Crystal; Symmetry; System; lab value; Theory; Remark; Result
Hf4ZrS2Se8; P3m1; neutral Zr interstitial, 45-atom cell; -; HSE06+D3(BJ); doubtful: the moment doesn't fit the electron count, so bands are partly filled on this k-mesh; "calculated HOMO-LUMO gap 0.000 eV; net spin magnetisation per cell 1 μ_B; maximum atom-resolved spin moment 0.177 μ_B"
monoclinic Ti₅MnIr₆; #10; substitutional Hf on the Ti site (next to 8 Ir and 4 Ti), site fraction 1/10; -; r²SCAN+rVV10; not the ground state; "mean density of states in a window of roughly ±0.4 eV centred on EF 0.576 states/eV per atom; spin polarization around the Fermi energy -3.01 %; net spin magnetisation per cell 9.182 μ_B; maximum atom-resolved spin moment 3.991 μ_B"
half-Heusler NaCdAs; -; -; NaCdAs (Pnma): volume 22.71 Å³/atom (diffraction); DFT (LDA); -; mean atomic volume 22.0 Å³/atom
YPt2Al; R-3m; (11-20) surface, 4.3 Å film; -; HSEsol; doubtful: it includes the strain energy of another functional's geometry; surface formation energy 1.60 J/m^2
SrZn4O5; C2/m; -; -; revTPSS; -; calculated electronic band gap 1.05 eV
rhombohedral Hf₃N; #167; (112̄0) face, film thickness 11.0 Å; -; WC; -; vacuum work function 3.31 eV
trigonal SrZnO₂; #152; (101̄0) face, film thickness 11.4 Å; -; HISS; doubtful: it includes the strain energy of another functional's geometry; surface formation energy 1.03 J/m^2
orthorhombic Cu₂CdSnSe₂Te₂; #42; substitutional Zn on the Cu site, site fraction 1/8; -; DFT-r2SCAN; -; "cell length a 8.652 Å; lattice parameter b 8.578 Å; lattice parameter c 11.96 Å; average distance from the dopant site to its 4 nearest neighbors 2.579 Å; relative change in mean atomic volume 1.506 %"
monoclinic ordered PtS₀.₅SeTe₀.₅; #4; substitutional P on the Se site (next to 2 Pt and 1 Te), dopant: P, 25%; -; r²SCAN+rVV10; -; calculated HOMO-LUMO gap 0.000 eV
orthorhombic ordered Zr₀.₄Ti₀.₆C; #71; (001) face, film thickness 7.9 Å; -; DFT-r2SCAN; -; vacuum work function 3.34 eV
monoclinic PdNiGe₂; #11; -; -; DFT-r2SCAN; -; "cell length a 5.542 Å; lattice parameter b 3.517 Å; lattice parameter c 6.052 Å; calculated density 8.737 g/cm^3; mean nearest-neighbor separation 2.393 Å; conventional unit-cell parameter β 90.22 degrees"
triclinic Pt₆Cu₈SnPb; #2; -; -; DFT-r2SCAN; -; E_form -0.15 eV atom⁻¹
SrCu; P63/mmc; Zn substituting for Cu (site 2 of 2), 1 in 16; -; r²SCAN+rVV10; -; substitution energy E_sub -0.25 eV
MgBi2O6; P42/mnm; (001) surface, 9.8 Å film; -; DFT (LDA); -; CBM depth below vacuum 6.70 eV
rhombohedral Lu₈O₈H₃F₅; #160; -; -; DFT-HSE06; -; calculated electronic band gap 5.75 eV
Mg6RhAg; C2/m; Au substituting for Mg (13-fold site), 1 in 24; -; DFT-r2SCAN; -; mean density of states in a window of roughly ±0.4 eV centred on EF 0.337 states/eV per atom